Computed values

orthorhombic PtSi (Pnma) | rev-vdW-DF2 | lattice constant a 5.654 Å | lattice constant b 3.622 Å | lattice constant c 5.963 Å; vs experimental value: a = 5.93 Å (oP8, on the paper's own axes)
gamma′-Fe4N (Pm-3m) | r²SCANh | net moment 2.25 μB/atom; vs experimental value: saturation moment per atom 1.78 μB (0 K, absolute saturation)
antiferroelectric orthorhombic HfPbO3 | DFT (PBE) | electronic permittivity 6.00
L12 AlNi3 | r²SCAN0 | lattice constant a 3.522 Å; vs experimental value: a = 3.57 Å (property table)
CsCl-type AgLa (Pm-3m) | DFT (PBE) | energy of formation -0.27 eV/atom
trirutile Ta2ZnO6 | HSEsol | calculated band gap 4.51 eV; vs experimental value: Ta2ZnO6 (Pbcn): band gap 4.36 eV
monoclinic ZrO2 | B3LYP | lattice constant a 5.202 Å | lattice constant b 5.225 Å | lattice constant c 5.391 Å | cell angle β 99.53 degrees; vs experimental value: a = 5.148, b = 5.203, c = 5.316 Å (on the paper's own axes)
L12 Pt3Co | r²SCAN+D3 | isotropic shear modulus 102 GPa | isotropic Young's modulus 271 GPa | isotropic Poisson's ratio 0.323 | elastic constant C11 355 GPa | elastic constant C12 204 GPa | elastic constant C13 204 GPa; vs experimental value: C11 297 GPa (L12 ordered (Cu3Au type), single crystal, 300 K, inelastic neutron scattering)
La2O2Te (I4/mmm), on the r2SCAN structure | DD-RSH-CAM with spin-orbit coupling | calculated least direct gap 3.07 eV
rock-salt AgBr (Fm-3m) | PBE0 | volume 24.7 Å³/atom; vs experimental value: volume 24.07 Å³/atom (diffraction)
wolframite-type WZnO4 | revPBE | electronic permittivity 5.07
BaDy2CuO5 (Pnma) | PBE0 | lattice constant a 12.140 Å | lattice constant b 5.649 Å | lattice constant c 7.152 Å; vs experimental value: a = 12.248, b = 5.66, c = 7.173 Å (diffraction, on the paper's own axes)
α-Ta5Si3 (I4/mcm) | PET-MAD (a learned potential that was trained on r²SCAN), at its own relaxed structure and not DFT's | energy of formation -0.67 eV/atom; vs experimental value: formation enthalpy -74.7 kcal/mol (298 K)
α-Zr (P63/mmc) | OFR2 | longitudinal speed of sound 4.82 km/s | transverse speed of sound 2.51 km/s | Debye temperature 292 K; vs experimental value: longitudinal speed of sound 4650 m/s (hexagonal, 298 K), transverse speed of sound 2.361 km/s (polycrystal, ultrasonic interferometry), Debye temperature 290 K (compiled low-temperature limit)
YAG (Al5Y3O12) | RPBE (remark: of the electrons alone, at long wavelengths) | refractive index 1.90 | birefringence 0.000; vs experimental value: refractive index 1.81 (garnet, at 1064 nm)
alpha-AlO2H | MS2 | elastic constant C33 254 GPa | elastic constant C44 96.0 GPa | elastic constant C66 126 GPa